Computed values

Calculations on ordered Sn₀.₄Ge₀.₆S₀.₄Te₀.₆ [Cm] (-1% strain applied along the [100] axis) with DFT-r2SCAN yield a calculated smallest direct gap of 0.667 eV.
With CAM-B3LYP, we obtain for ZnSiN2 [R3m] (at 6 GPa) a calculated smallest direct gap of 5.561 eV.
Measurements on BN (hexagonal (layered), P63/mmc) find a smallest direct gap of 6.42 eV (film, 300 K, photocurrent excitation spectroscopy). With DFT (LDA), we obtain for wurtzite BN (+2.4% strain applied along the [11̄00] axis) a calculated smallest direct gap of 7.662 eV.
In experiments on unstrained AgInO2 (3-layer polytype, R-3m), the smallest direct gap is 3.0 eV (powder, diffuse reflectance). Calculations on delafossite AgInO₂ (-2.4% strain applied along the [11̄00] axis) with HSEsol yield a calculated smallest direct gap of 2.580 eV, an energy relative to the unstrained cell of 3.947 meV/atom and a uniaxial stress, positive in tension of -3.653 GPa.
With DFT-HSE06, we obtain for AlBN₂ [Cm] (ε_biax = -0.75% in the (001) plane) a calculated smallest direct gap of 4.812 eV.
With DFT-r2SCAN, we obtain for ordered SnS₁.₅Se₀.₅ [Ima2] (-3% equibiaxial strain in (001), other strain components zero) a calculated smallest direct gap of 0.919 eV.
With HSE06+D3(BJ), we obtain for Al2TeSe [R3m] (on the lattice of Ga2TeSe) a calculated smallest direct gap of 1.843 eV.
As measured, HfO2 (phase not stated) at ambient pressure has a smallest direct gap of 5.9 eV. With DFT-HSE06, we obtain for HfO₂ [Pca2₁] (pressurized to 10 GPa) a calculated smallest direct gap of 6.366 eV.
With DFT (LDA), we obtain for Cu₃KNa₂P₂ [R3̄m] a calculated smallest direct gap of 0.600 eV.
With DFT-HSE06, we obtain for ordered Rb₁.₂₅Na₀.₇₅S [Pm] a calculated smallest direct gap of 2.758 eV.
With r2SCAN0, we obtain for I₂Na₄O [I4/mmm] a calculated smallest direct gap of 4.787 eV.
With B3PW91, we obtain for Ba₂PbSe₄Sr [P2/m] (+2.25% equibiaxial strain in (001), other strain components zero) a calculated smallest direct gap of 3.322 eV.